BaCaMn4As4 in Pm (-1% biaxial strain parallel to (001)) was studied in DFT (PBEsol), where its a equals 6.819 Å, its b lattice parameter equals 3.717 Å, its cell parameter along the c axis equals 7.370 Å, its ρ equals 6.218 g cm⁻³, its ⟨dNN⟩ equals 2.530 Å and its shortest center-to-vertex distance in the Ca coordination polyhedron equals 3.010 Å.

Experimentally, unstrained Ag3AsSe3 (R3c) has a = 11.299, c = 8.759 Å (diffraction). Ag3AsSe3 in R3c (+1.5% biaxial strain in the (0001) plane) was studied in DFT (r2SCAN), where its a equals 11.54 Å, its cell parameter along the c axis equals 8.754 Å, its ρ equals 6.270 g cm⁻³, its ⟨dNN⟩ equals 2.494 Å, its shortest center-to-vertex distance in the Ag coordination polyhedron equals 2.571 Å and its longest Ag bond length in the first coordination shell equals 2.837 Å.

Within DFT (r2SCAN), Sr4PdAu3 in Pmm2 (-0.75% uniaxial strain along [001]) is found to have an a of 4.322 Å, a b lattice parameter of 4.685 Å, a cell parameter along the c axis of 11.44 Å, a ρ of 7.515 g cm⁻³, a ⟨dNN⟩ of 3.066 Å and a shortest center-to-vertex distance in the Au coordination polyhedron of 2.872 Å.

Cs4HClBr2 in P2/m was studied in DFT (PBEsol), where its a equals 8.483 Å, its b lattice parameter equals 4.900 Å, its cell parameter along the c axis equals 8.522 Å, its ρ equals 3.615 g cm⁻³, its ⟨dNN⟩ equals 3.400 Å and its conventional unit cell angle β equals 109.3 deg.

Within DFT (r2SCAN), Sc7Ge2Te2 in Imm2 is found to have an a of 4.005 Å, a b lattice parameter of 13.90 Å, a cell parameter along the c axis of 8.884 Å, a ρ of 4.803 g cm⁻³, a ⟨dNN⟩ of 2.801 Å and a shortest center-to-vertex distance in the Te coordination polyhedron of 2.860 Å.

Within DFT (PBEsol), Ag2HgGeSOTe2 in P1 (-0.5% biaxial strain parallel to (001)) is found to have an a of 5.168 Å, a b lattice parameter of 5.919 Å, a cell parameter along the c axis of 6.916 Å, a ρ of 7.138 g cm⁻³, a ⟨dNN⟩ of 2.291 Å and a shortest center-to-vertex distance in the Ag coordination polyhedron of 2.430 Å.

As measured, unstrained CoFe (phase not stated) has a density of 8031 kg/m³. Within DFT (PBEsol), CoFe in C2/m (+1.5% biaxial strain parallel to (001)) is found to have an a of 8.914 Å, a b lattice parameter of 2.461 Å, a cell parameter along the c axis of 4.185 Å, a ρ of 9.513 g cm⁻³, a ⟨dNN⟩ of 2.372 Å and a shortest center-to-vertex distance in the Co coordination polyhedron of 2.370 Å.

Ta5Mn in Cmmm (-3% biaxial strain parallel to (001)) was studied in DFT (r2SCAN), where its a equals 4.481 Å, its b lattice parameter equals 13.20 Å, its cell parameter along the c axis equals 3.320 Å, its ρ equals 16.23 g cm⁻³, its ⟨dNN⟩ equals 2.710 Å and its shortest center-to-vertex distance in the Ta coordination polyhedron equals 2.637 Å.

BiAlB2O6 in C2 was studied in DFT (PBEsol), where its a equals 7.323 Å, its b lattice parameter equals 5.727 Å, its cell parameter along the c axis equals 6.981 Å, its ρ equals 4.167 g cm⁻³, its ⟨dNN⟩ equals 1.481 Å and its conventional unit cell angle β equals 105.8 deg.

Zn5Ir6Al in Immm (-1% uniaxial strain along [100]) was studied in DFT (r2SCAN), where its a equals 4.197 Å, its b lattice parameter equals 6.042 Å, its cell parameter along the c axis equals 12.73 Å, its ρ equals 15.51 g cm⁻³, its ⟨dNN⟩ equals 2.582 Å and its shortest center-to-vertex distance in the Ir coordination polyhedron equals 2.573 Å.

Within DFT (r2SCAN), La4RhAg2In in R-3m (+1% biaxial strain parallel to (0001)) is found to have an a of 5.443 Å, a cell parameter along the c axis of 25.64 Å, a ρ of 7.490 g cm⁻³, a ⟨dNN⟩ of 3.095 Å, a shortest center-to-vertex distance in the Ag coordination polyhedron of 3.161 Å and a longest Ag bond length in the first coordination shell of 4.012 Å.

As measured, C12H12Br4CuN2 (P-1) has a = 6.244, b = 7.459, c = 9.59 Å (single crystal, 120 K, single-crystal X-ray diffraction, on the paper's own axes). Within r²SCAN+D3(BJ), C12H12Br4CuN2 in P-1 (at p = 8 GPa) is found to have an a of 5.985 Å, a b lattice parameter of 7.292 Å, a cell parameter along the c axis of 7.711 Å, a ρ of 3.197 g cm⁻³, a ⟨dNN⟩ of 1.298 Å and a shortest center-to-vertex distance in the Cu coordination polyhedron of 2.367 Å.